DFT results

disodium sulfide (P6₃/mmc, no. 194), at 2 GPa; LDA; electron effective mass m*: 0.23 m_e
LuAl₃O₆ (R3, no. 146), +2.25% biaxial strain in the (11-20) plane; mBJ; electron effective mass m*: 0.41 m_e
Sr₂ZrHfO₆ (P4/mbm, no. 127); LDA; electron effective mass m*: 0.65 m_e
Ga₅AlP₅As (Cm, no. 8), at 1.5 GPa; r2SCAN+rVV10 (remark: doubtful); electron effective mass m*: 0.26 m_e
scandium orthoaluminate (I4/mcm, no. 140); LDA; electron effective mass m*: 1.14 m_e
rutile germanium oxide (P4₂/mnm, no. 136), -1% biaxial strain in the (100) plane; r2SCAN; electron effective mass m*: 0.27 m_e
GeSi₅C₆ (P3m1, no. 156), on the lattice of SnSi5C6; GFN1-xTB (tight binding); electron effective mass m*: 0.71 m_e
ordered InSe₀.₅S₀.₅ (P6̄m2, no. 187); r2SCAN; electron effective mass m*: 0.14 m_e
aluminium monosulfide (P6₃mc, no. 186); LDA; electron effective mass m*: 0.55 m_e
Ba2ZrTiO6 (P4/mmm); PBEsol; electron effective mass m*: 0.68 m_e
Sc₂AlGa₂N₅ (R3m, no. 160); LAK; electron effective mass m*: 0.55 m_e
silicon(IV) oxide (Fd3̄m, no. 227), at 3 GPa; MS2; electron effective mass m*: 0.60 m_e; vs measured: SiO2 (amorphous): electron mass 0.5 m_e (film, tunnelling effective mass, thermally grown thin oxide, Fowler-Nordheim tunnelling)
defect chalcopyrite cadmium selenogallate, -1% biaxial strain in the (001) plane; LDA; electron effective mass m*: 0.13 m_e; vs measured: unstrained CdGa2Se4 (I-4): electron mass 0.14 m_e (single crystal, 13 K, analysis of measured exciton spectra)
BaCaHf₂O₆ (P4/mmm, no. 123); LAK; electron effective mass m*: 0.51 m_e
InAlO3 (R32); revPBE; electron effective mass m*: 0.28 m_e
LaBiAl2O6 (P4/nbm); PBEsol+D3; electron effective mass m*: 0.59 m_e